DFT results

rock-salt europium monoselenide [Fm-3m]; HSE06; electronic permittivity 6.03; vs experiment: electronic permittivity 5.3 (cubic)
CaWO4 [I41/a]; HSEsol; electronic permittivity 3.51; vs experiment: electronic permittivity 3.65 (scheelite, in the basal plane)
BaGa2Ge2O8 [P21/c], cell and ions relaxed in r2SCAN+rVV10; r2SCAN; electronic permittivity 2.91
columbite-type calcium metaniobate, geometry optimized at the r²SCAN-D4 level; r2SCAN; electronic permittivity 4.39
cubic aluminum monophosphide, r2SCAN-optimized structure; HSE06 (remark: on the structure from r²SCAN); electronic permittivity 7.22; vs experiment: electronic permittivity 7.54
wurtzite zinc monoxide, r2SCAN-optimized structure; r2SCAN with independent particles and HSE06's gap; electronic permittivity 3.77; vs experiment: electronic permittivity 3.75 (wurtzite)
CsCl-type caesium iodide; HSE06+D3; electronic permittivity 3.27; vs experiment: electronic permittivity 3 (table mostly at 300 K)
lithium iron(II) phosphate [Pnma]; HSE06; electronic permittivity 2.90